crystal & space group & case & functional & result & experiment \\
\hline
3R-CuGaO2 & - & - & DD-r2SCANH with spin-orbit coupling & computed band-gap energy 2.9 eV & band gap 2.55 eV (powder, optical absorption) \\
half-Heusler ScPtSb & - & - & r²SCAN & highest hole effective mass in any crystal direction 0.35 m_0; energy separation to the next band at the valence band maximum 0.00 eV; minimum splitting between the top two valence bands near the VBM 0.00 eV; magnitude of the exchange splitting of the valence band edge 0.00 eV & - \\
GdIrGe & Pnma, #62 & - & r2SCAN+rVV10 & bulk modulus B 143 GPa & - \\
α-PbO2-type SnO2 & - & interstitial manganese atom & the study of a defect (r2SCAN, against HSE06's band edges) & defect formation energy at mid-gap under the most favorable growth conditions -1.93 eV; energy to form the interstitial from its elemental reservoir at a mid-gap Fermi level -3.09 eV & - \\